Simulation summary

[RPBE] bismuth iron molybdate (Bi₃FeMo₂O₁₂) [C2/c, #15]: formation enthalpy = -1.50 eV atom⁻¹
[optB88-vdW] ClF₆Na₃Sn₂ [R3̄c, #167]: formation enthalpy = -2.57 eV atom⁻¹
[r²SCAN+rVV10, corrected for spin-orbit coupling] tetraindium tritelluride (In₄Te₃) [Pnnm, #58]: formation enthalpy = -0.37 eV atom⁻¹; vs expt.: formation enthalpy -235.5 kJ/mol (powder, 298.15 K, bomb calorimetry of the reaction with Te to InTe)
[r2SCAN meta-GGA] Br₆TeTl₂ [P4/mnc, #128]: formation enthalpy = -0.70 eV atom⁻¹
[r²SCAN-L] thallium mercury selenide Tl₂Hg₃Se₄ [C2/c, #15]: formation enthalpy = -0.32 eV atom⁻¹
[r2SCAN meta-GGA] ThSi2-type barium digermanide: formation enthalpy = -0.58 eV atom⁻¹
[r2SCAN meta-GGA] B2 AgSc: formation enthalpy = -0.27 eV atom⁻¹; vs expt.: formation enthalpy -52.5 kJ/mol
[OFR2] thallium mercury sulfide Tl₂Hg₃S₄ [C2/c, #15]: formation enthalpy = -0.28 eV atom⁻¹
[HSE06 hybrid DFT] half-Heusler hafnium nickel stannide [F4̄3m, #216]: formation enthalpy = -0.72 eV atom⁻¹
[RPBE] wurtzite-stannite copper cadmium germanium sulfide: formation enthalpy = -0.37 eV atom⁻¹
[r2SCAN meta-GGA] cementite (triiron carbide): formation enthalpy = 0.16 eV atom⁻¹; vs expt.: formation enthalpy 25.1 kJ/mol (298 K)
[PET-OMat (a learned potential that was trained on PBE), at its own relaxed structure and not DFT's] FeSi-type chromium monosilicide: formation enthalpy = -0.29 eV atom⁻¹; vs expt.: formation enthalpy -0.284 eV/atom (298 K)
[vdW-DF3-opt2] CaBi2 [Cmcm]: formation enthalpy = -0.59 eV atom⁻¹
[rVV10] blue gold (AuIn₂): formation enthalpy = -0.22 eV atom⁻¹; vs expt.: formation enthalpy -18 kcal/mol, or -0.26 eV/atom (298.15 K)
[PBE0] manganese tantalum oxide Mn₃Ta₂O₈ [I4₁/a, #88]: formation enthalpy = -2.53 eV atom⁻¹
[vdW-DF3-opt2] AuITe [P2₁/c, #14]: formation enthalpy = -0.09 eV atom⁻¹
[revTPSS] chalcopyrite cadmium silicon diarsenide [I4̄2d, #122]: formation enthalpy = -0.09 eV atom⁻¹; vs expt.: formation enthalpy -74.5 kJ/mol
[MS2] kesterite-type CZGeSe: formation enthalpy = -0.31 eV atom⁻¹
[r²SCAN0] HoIr2 [Fd-3m]: formation enthalpy = -0.98 eV atom⁻¹
[r2SCAN meta-GGA] Li₂MoO₆Te [P2₁/c, #14]: formation enthalpy = -1.95 eV atom⁻¹
[HSE06 hybrid DFT] chalcopyrite silver thioaluminate: formation enthalpy = -0.91 eV atom⁻¹
[MACE-MPA-0 (a learned potential that was trained on PBE), at its own relaxed structure and not DFT's] CuF [F-43m]: formation enthalpy = -0.78 eV atom⁻¹
[MACE-MPA-0 (a learned potential that was trained on PBE), at its own relaxed structure and not DFT's] orthorhombic SiP [Cmc21]: formation enthalpy = -0.17 eV atom⁻¹; vs expt.: formation enthalpy -0.321 eV/atom (298 K)
[vdW-DF2] cesium erbium zinc telluride CsErZnTe₃ [Cmcm, #63]: formation enthalpy = -1.14 eV atom⁻¹